* ordered In$_{0.8}$Al$_{0.2}$Sb (space group I$\bar{4}$): SevenNet-0 (machine-learned potential) elastic constant C$_{44}$ 14.88 GPa
* Al$_2$Ga$_2$Ca (space group Imm2): DFT-PBEsol DOS near E$_F$ (about ±0.2 eV) 0.267 states/eV per atom
* β-FeB, (001) plane strained biaxially by -1.6%: DFT (LDA) DOS near E$_F$ (about ±0.2 eV) 0.806 states/eV per atom, spin polarization ratio near the Fermi energy -76.50 %, max. atomic spin moment m$_s$ 1.101 μ_B [expt.: unstrained FeB (Pnma): ordered moment = 1.1 μB (for Fe, 4 K, magnetisation)]
* NaLiAl2O4 (space group C2/m), +2.4% shear strain between [001] and [010]: HSE06@PBE theoretical bandgap energy 7.41 eV
* FeBiO$_3$ (space group R3c), under biaxial strain of +1.5% in the (0001) plane, other dimensions fixed: DFT-PBEsol (remark: not the ground state; doubtful) strain energy 4.596 meV/atom
* Fe5Ni2 (space group C2/m), -2.4% biaxial strain in the (001) plane: DFT-PBE magnetic moment per atom 1.93 μB/atom
* CrYO$_3$ (space group R$\bar{3}$c): DFT-HSE06 magnetic moment per atom 0.00 μB/atom
* PbSi$_5$N$_8$ (space group Pm): AM05 hole conductivity effective mass (directional harmonic mean) 1.842 m₀
* SnO$_2$ (space group P3$_1$21): GW (G0W0 from PBE) theoretical bandgap energy 3.33 eV [expt.: SnO2 (P42/mnm): band gap = 3.6 eV (300 K, optical)]
* PtNbS$_4$ (space group P2/m), at p = 6 GPa: CHGNet 0.3.0 (machine-learned potential) cell volume per atom 17.5 A^3/atom
* Ti2MoCN2 (space group Imm2): DFT (LDA) DOS near E$_F$ (about ±0.2 eV) 0.413 states/eV per atom
* ZrHf$_2$O$_6$ (space group P$\bar{3}$m1), at p = 10 GPa: HSE06@PBE theoretical bandgap energy 5.68 eV
* zinc-blende InP (space group F$\bar{4}$3m): DFT (LDA) (remark: doubtful: the gap is so narrow that the bands may be inverted) hole conductivity effective mass (directional harmonic mean) 0.052 m₀ [expt.: hole mass = 0.4 m_e (sphalerite)]
* beta-ZnP$_2$O$_6$, (001) plane strained biaxially by +2%: HSEsol theoretical min. direct gap 6.709 eV
* ordered Ge$_{0.875}$Si$_{0.125}$ (space group Cmm2), (001) plane strained biaxially by +1%: DFT-r2SCAN maximum distance from Ge to its first-shell neighbors 2.492 Å, relative change in the (001) interplanar spacing -0.363 %
* VNb$_2$Ta$_2$C$_5$ (space group Imm2): DFT-PBE theoretical bandgap energy 0.00 eV
* Ag$_3$Cl$_2$Br (space group P$\bar{6}$m2): DFT-PBE theoretical min. direct gap 0.711 eV
* Pt$_3$VSe$_8$ (space group P2/m): r²SCAN+rVV10 (remark: doubtful: it includes the strain energy of another functional's geometry) formation enthalpy -0.51 eV per atom
* In$_2$GaSb$_2$As (space group P3m1): TPSS DOS near E$_F$ (about ±0.2 eV) 0.082 states/eV per atom
* hexagonal CdS: GW (G0W0 from PBE) theoretical min. direct gap 2.220 eV [expt.: band gap = 2.42 eV (bulk)]
* Zn$_3$S$_2$Se (space group P3m1): DFT-PBE polycrystalline shear modulus in the Voigt-Reuss-Hill approximation 30.78 GPa, Hill-averaged Young's modulus 79.70 GPa, elastic constant C$_{11}$ 113.3 GPa, elastic constant C$_{12}$ 43.68 GPa, elastic constant C$_{13}$ 36.46 GPa
* ordered ZnTe$_{0.5}$Se$_{0.5}$ (space group P$\bar{4}$m2), under biaxial strain of +1% in the (100) plane, other dimensions fixed: DFT-PBE mean nearest-neighbour (NN) spacing 2.568 Å, shortest Se nearest-neighbour distance 2.535 Å, maximum distance from Se to its first-shell neighbors 2.544 Å
* AlWN$_2$ (space group P3m1), (0001) plane strained biaxially by +3%: DFT-r2SCAN DOS near E$_F$ (about ±0.2 eV) 0.715 states/eV per atom, ⟨v$_F$⟩ 2.243 10⁵ m/s
* Cs2ReCl6 (space group Fm-3m): DFT-PBEsol polycrystalline Poisson's ratio ν (Hill average) 0.265, longitudinal wave velocity of the polycrystalline aggregate 2.220 km/s, transverse acoustic velocity v$_T$ in polycrystalline form 1.256 km/s, Debye characteristic temperature from elastic data 134.4 K
* anhydrite (CaSO4) (space group Cmcm), +1.6% uniaxial strain along [100], other dimensions held: DFT-r2SCAN mean nearest-neighbour (NN) spacing 1.622 Å, shortest S nearest-neighbour distance 1.476 Å, maximum distance from S to its first-shell neighbors 1.477 Å
* Ni$_2$Rb$_3$KO$_4$ (space group Amm2), (001) plane strained biaxially by -1.2%: DFT-HSE06 magnetic moment per atom 0.40 μB/atom
* GaAgS$_2$ (space group Pmn2$_1$): DFT (LDA) (remark: doubtful: it includes the strain energy of another functional's geometry) energy relative to the I$\bar{4}$2d ordering 96.21 meV/atom
* ordered Hf$_{0.75}$Ti$_{0.25}$O$_2$ (space group P4/mmm): DFT-PBE cell volume per atom 10.7 A^3/atom
* InAlN2 (space group P3m1), +1% biaxial strain in the (0001) plane: DFT-PBEsol softest optical mode frequency at q = 0 (negative if unstable) 145.0 cm^-1
* InCuC$_2$O$_6$ (space group R$\bar{3}$), at p = 3 GPa: PBE+U cell volume per atom 10.7 A^3/atom
* ordered Si$_{0.5}$Ge$_{0.5}$ (space group I$\bar{4}$m2): GFN1-xTB (tight binding) cell volume per atom 23.1 A^3/atom
* CaF2-type NiSi$_2$, (110) plane strained biaxially by -0.8%: DFT (LDA) (remark: doubtful) relative change in the (110) interplanar spacing 0.824 %